We ran DFT (PBEsol) on cubic BAs (P = 16 GPa) and found that its Hill shear modulus is 146.2 GPa, its Young's modulus E in the Hill approximation is 353.6 GPa, its elastic constant C11 is 350.7 GPa, its elastic constant C12 is 128.9 GPa and its elastic constant C44 is 175.8 GPa. Experimentally, BAs (F-43m) at ambient pressure has a C44 of 173 GPa (single crystal, 295 K, picosecond interferometry). Experimentally, BAs (cubic, F-43m) at ambient pressure has a Young's modulus of 388 GPa (single crystal) and a C11 of 285 GPa (single crystal, 298 K). Experimentally, BAs (zinc blende, F-43m) at ambient pressure has a shear modulus of 128 GPa (single crystal, from measured elastic constants) and a C12 of 79.5 GPa (single crystal, from C11 and literature bulk modulus).

When dolomite CaMgC2O6 [No. 148] is calculated with PET-OMAD-S (machine-learned potential), the Hill shear modulus is 44.52 GPa, the Young's modulus E in the Hill approximation is 115.2 GPa, the elastic constant C11 is 200.9 GPa, the elastic constant C12 is 70.51 GPa, the elastic constant C13 is 58.01 GPa and the elastic constant C33 is 106.8 GPa. Measurements on it find a shear modulus of 45.7 GPa (dolomite, single crystal, 298 K, isotropic average), a Young's modulus of 116.6 GPa (dolomite), a C11 of 205 GPa (ultrasonic), a C12 of 71 GPa (dolomite), a C13 of 57.4 GPa (dolomite) and a C33 of 113 GPa (dolomite, 298 K).

When Nb2FeRuSb2 [No. 115] is calculated with PET-OMAD-S (machine-learned potential), the Hill shear modulus is 68.30 GPa, the Young's modulus E in the Hill approximation is 181.0 GPa, the frequency of the highest optical mode at Γ in the computed cell is 278.6 1/cm, the formation energy referenced to the F-43m phases of NbFeSb and NbRuSb is 12.30 meV atom⁻¹, the Voigt-Reuss-Hill Poisson ratio ν_VRH is 0.325 and the speed of sound (longitudinal, polycrystalline) is 5.419 km/s.

When antiperovskite Sc3AlC [No. 221] is calculated with PET-OMAD-S (machine-learned potential), the Hill shear modulus is 81.84 GPa, the Young's modulus E in the Hill approximation is 191.7 GPa, the elastic constant C11 is 217.5 GPa, the elastic constant C12 is 36.97 GPa, the elastic constant C44 is 76.65 GPa and the Voigt-Reuss-Hill Poisson ratio ν_VRH is 0.171.

When Ga4Sb3P [No. 215] is calculated with PET-OMAD-S (machine-learned potential), the Hill shear modulus is 29.93 GPa, the Young's modulus E in the Hill approximation is 75.83 GPa, the frequency of the highest optical mode at Γ in the computed cell is 305.5 1/cm, the formation energy referenced to the F-43m phases of GaSb and GaP is 39.17 meV atom⁻¹, the Voigt-Reuss-Hill Poisson ratio ν_VRH is 0.267 and the calculated Vickers hardness (empirical relation) is 4.519 GPa.

We ran DFT (PBEsol) on CsNaF2 [No. 123] and found that its Hill shear modulus is 13.93 GPa, its Young's modulus E in the Hill approximation is 36.21 GPa, its frequency of the highest optical mode at Γ in the computed cell is 253.1 1/cm, its Voigt-Reuss-Hill Poisson ratio ν_VRH is 0.300, its speed of sound (longitudinal, polycrystalline) is 3.620 km/s and its shear sound speed (polycrystalline) is 1.934 km/s.

We ran DFT (PBEsol) on Cs3KF4 [No. 221] and found that its Hill shear modulus is 11.85 GPa, its Young's modulus E in the Hill approximation is 31.00 GPa, its frequency of the highest optical mode at Γ in the computed cell is 161.8 1/cm, its Voigt-Reuss-Hill Poisson ratio ν_VRH is 0.308, its speed of sound (longitudinal, polycrystalline) is 3.162 km/s and its shear sound speed (polycrystalline) is 1.665 km/s.

We ran PET-OMAD-S (machine-learned potential) on ZrV2B6 [No. 166] and found that its Hill shear modulus is 213.1 GPa, its Young's modulus E in the Hill approximation is 491.6 GPa, its frequency of the highest optical mode at Γ in the computed cell is 945.6 1/cm, its formation energy referenced to the P6/mmm phases of ZrB2 and VB2 is 76.58 meV atom⁻¹, its Voigt-Reuss-Hill Poisson ratio ν_VRH is 0.153 and its speed of sound (longitudinal, polycrystalline) is 9.667 km/s.

We ran PET-OMAD-S (machine-learned potential) on zinc blende BeS [No. 216] and found that its Hill shear modulus is 62.56 GPa, its Young's modulus E in the Hill approximation is 153.2 GPa, its elastic constant C11 is 151.2 GPa, its elastic constant C12 is 63.20 GPa, its elastic constant C44 is 79.22 GPa and its frequency of the highest optical mode at Γ in the computed cell is 645.0 1/cm.

We ran DFT (PBE) on rock salt RbI and found that its Hill shear modulus is 4.84 GPa, its Young's modulus E in the Hill approximation is 12.38 GPa, its elastic constant C11 is 21.77 GPa, its elastic constant C12 is 3.20 GPa and its elastic constant C44 is 3.02 GPa. As measured, it has a shear modulus of 5.03 GPa (NaCl structure, polycrystal, 298 K, Voigt-Reuss-Hill average of single-crystal constants, from single-crystal elastic constants), a Young's modulus of 13 GPa (polycrystal, 298 K), a C11 of 25.4 GPa (rock-salt), a C12 of 3.82 GPa (cubic, single crystal, 300 K) and a C44 of 2.8 GPa (rock-salt).

We ran DFT (PBEsol) on ε-ZrH2 [I4/mmm] (at 15 GPa) (remark: doubtful) and found that its Hill shear modulus is 43.94 GPa, its Young's modulus E in the Hill approximation is 122.6 GPa, its elastic constant C44 is 46.08 GPa, its Voigt-Reuss-Hill Poisson ratio ν_VRH is 0.395, its speed of sound (longitudinal, polycrystalline) is 6.328 km/s and its shear sound speed (polycrystalline) is 2.634 km/s.

We ran PET-OMAD-S (machine-learned potential) on Cs2RbCl3 [No. 164] and found that its Hill shear modulus is 10.21 GPa, its Young's modulus E in the Hill approximation is 25.86 GPa, its frequency of the highest optical mode at Γ in the computed cell is 120.0 1/cm, its formation energy referenced to the Pm-3m phases of CsCl and RbCl is 6.411 meV atom⁻¹, its Voigt-Reuss-Hill Poisson ratio ν_VRH is 0.266 and its speed of sound (longitudinal, polycrystalline) is 2.858 km/s.

When NiSn2 [No. 164] is calculated with MACE-MPA-0 (machine-learned potential), the Hill shear modulus is 8.80 GPa, the Young's modulus E in the Hill approximation is 25.31 GPa, the elastic constant C11 is 73.04 GPa, the elastic constant C12 is 60.10 GPa, the elastic constant C13 is 61.45 GPa and the elastic constant C33 is 111.3 GPa.

When Hf3TaC4 [No. 221] is calculated with DFT (PBEsol), the Hill shear modulus is 214.0 GPa, the Young's modulus E in the Hill approximation is 511.5 GPa, the frequency of the highest optical mode at Γ in the computed cell is 605.7 1/cm, the formation energy referenced to the Fm-3m phases of TaC and HfC is -24.90 meV atom⁻¹, the Voigt-Reuss-Hill Poisson ratio ν_VRH is 0.195 and the speed of sound (longitudinal, polycrystalline) is 6.491 km/s.

When BeZnTe2 [No. 115] is calculated with DFT (PBEsol), the Hill shear modulus is 30.48 GPa, the Young's modulus E in the Hill approximation is 77.21 GPa, the frequency of the highest optical mode at Γ in the computed cell is 471.9 1/cm, the formation energy referenced to the F-43m phases of ZnTe and BeTe is 18.57 meV atom⁻¹, the Voigt-Reuss-Hill Poisson ratio ν_VRH is 0.267 and the speed of sound (longitudinal, polycrystalline) is 4.178 km/s.

When Rb4ICl3 [No. 221] is calculated with PET-OMAD-S (machine-learned potential), the Hill shear modulus is 7.36 GPa, the Young's modulus E in the Hill approximation is 18.80 GPa, the frequency of the highest optical mode at Γ in the computed cell is 125.9 1/cm, the formation energy referenced to the Fm-3m phases of RbCl and RbI is 39.10 meV atom⁻¹, the Voigt-Reuss-Hill Poisson ratio ν_VRH is 0.277 and the speed of sound (longitudinal, polycrystalline) is 2.799 km/s.

We ran PET-OMAD-S (machine-learned potential) on antifluorite Li2Se and found that its Hill shear modulus is 23.86 GPa, its Young's modulus E in the Hill approximation is 57.94 GPa, its elastic constant C11 is 63.39 GPa, its elastic constant C12 is 18.98 GPa, its elastic constant C44 is 25.03 GPa and its frequency of the highest optical mode at Γ in the computed cell is 445.6 1/cm.

We ran MACE-MPA-0 (machine-learned potential) on TiTaW2 [No. 99] and found that its Hill shear modulus is 73.81 GPa, its Young's modulus E in the Hill approximation is 195.7 GPa, its elastic constant C11 is 359.6 GPa, its elastic constant C12 is 143.2 GPa, its elastic constant C13 is 122.2 GPa and its elastic constant C33 is 233.5 GPa.

We ran PET-OMAD-S (machine-learned potential) on InGa2P3 [No. 119] and found that its Hill shear modulus is 36.56 GPa, its Young's modulus E in the Hill approximation is 93.87 GPa, its elastic constant C11 is 129.3 GPa, its elastic constant C12 is 31.24 GPa, its elastic constant C13 is 56.18 GPa and its elastic constant C33 is 105.9 GPa.

We ran DFT (PBEsol) on KTlO2 [No. 166] and found that its Hill shear modulus is 33.69 GPa, its Young's modulus E in the Hill approximation is 89.00 GPa, its elastic constant C11 is 139.0 GPa, its elastic constant C12 is 78.66 GPa and its elastic constant C13 is 47.17 GPa.

We ran DFT (PBEsol) on RbTlO2 [No. 166] and found that its Hill shear modulus is 29.60 GPa, its Young's modulus E in the Hill approximation is 79.13 GPa, its elastic constant C11 is 126.0 GPa, its elastic constant C12 is 78.44 GPa and its elastic constant C13 is 46.58 GPa.

We ran DFT (PBEsol) on CdZnTe2 [No. 156] and found that its Hill shear modulus is 17.33 GPa, its Young's modulus E in the Hill approximation is 46.09 GPa, its elastic constant C11 is 67.62 GPa, its elastic constant C12 is 34.47 GPa and its elastic constant C13 is 28.92 GPa.

We ran PET-OMAD-S (machine-learned potential) on PbTa2O6 [No. 162] and found that its Hill shear modulus is 41.90 GPa, its Young's modulus E in the Hill approximation is 110.0 GPa, its elastic constant C11 is 227.3 GPa, its elastic constant C12 is 120.7 GPa, its elastic constant C13 is 56.66 GPa and its elastic constant C33 is 91.05 GPa.

When ScInAl2N4 [No. 99] is calculated with DFT (PBEsol), the Hill shear modulus is 140.8 GPa, the Young's modulus E in the Hill approximation is 344.5 GPa, the elastic constant C11 is 427.5 GPa, the elastic constant C12 is 59.96 GPa and the elastic constant C13 is 136.1 GPa.

When rock salt NaH is calculated with DFT (PBEsol), the Hill shear modulus is 20.41 GPa, the Young's modulus E in the Hill approximation is 47.83 GPa, the elastic constant C11 is 47.96 GPa, the elastic constant C12 is 12.42 GPa and the elastic constant C44 is 22.40 GPa.

When Ge5Sn [No. 119] is calculated with DFT (PBEsol), the Hill shear modulus is 38.69 GPa, the Young's modulus E in the Hill approximation is 95.86 GPa, the elastic constant C11 is 115.3 GPa, the elastic constant C12 is 26.53 GPa, the elastic constant C13 is 41.71 GPa and the elastic constant C33 is 100.2 GPa.

We ran DFT (PBEsol) on rock-salt ZnO [Fm-3m] and found that its Hill shear modulus is 69.46 GPa, its Young's modulus E in the Hill approximation is 185.5 GPa, its elastic constant C12 is 153.1 GPa, its elastic constant C44 is 84.19 GPa, its frequency of the highest optical mode at Γ in the computed cell is 454.6 1/cm and its Voigt-Reuss-Hill Poisson ratio ν_VRH is 0.335. Experiment gives ZnO (P63mc) a shear modulus of 44.2 GPa and a Young's modulus of 123.6 GPa (single crystal, 298 K). Experiment gives ZnO (wurtzite, P63mc) a Poisson's ratio of 0.35 (single crystal, average computed from measured stiffnesses).

When BaSrNBr [No. 10] is calculated with DFT (PBEsol), the Hill shear modulus is 23.27 GPa, the Young's modulus E in the Hill approximation is 59.72 GPa, the frequency of the highest optical mode at Γ in the computed cell is 386.0 1/cm, the formation energy referenced to the R-3m phases of Sr2NBr and Ba2NBr is 26.36 meV atom⁻¹, the Voigt-Reuss-Hill Poisson ratio ν_VRH is 0.283 and the speed of sound (longitudinal, polycrystalline) is 3.907 km/s.

We ran DFT (PBE) on B1 RbH and found that its Hill shear modulus is 8.55 GPa, its Young's modulus E in the Hill approximation is 20.51 GPa, its elastic constant C11 is 24.13 GPa, its elastic constant C12 is 5.03 GPa and its elastic constant C44 is 7.94 GPa.

When half-Heusler NbFeBi [F-43m] is calculated with PET-OMAD-S (machine-learned potential), the Hill shear modulus is 58.40 GPa, the Young's modulus E in the Hill approximation is 155.8 GPa, the elastic constant C11 is 289.5 GPa, the elastic constant C12 is 90.24 GPa, the elastic constant C44 is 40.21 GPa and the Voigt-Reuss-Hill Poisson ratio ν_VRH is 0.334.

When fluorite-type PtGa2 [No. 225] is calculated with PET-MAD-S 1.6 (machine-learned potential), the Hill shear modulus is 9.05 GPa, the Young's modulus E in the Hill approximation is 26.41 GPa, the elastic constant C11 is 123.7 GPa, the elastic constant C12 is 101.6 GPa, the elastic constant C44 is 7.91 GPa and the Voigt-Reuss-Hill Poisson ratio ν_VRH is 0.460.

When K4CdSb2 [No. 166] is calculated with DFT (PBEsol), the Hill shear modulus is 6.18 GPa, the Young's modulus E in the Hill approximation is 16.14 GPa, the elastic constant C11 is 24.62 GPa, the elastic constant C12 is 7.89 GPa and the elastic constant C13 is 6.49 GPa.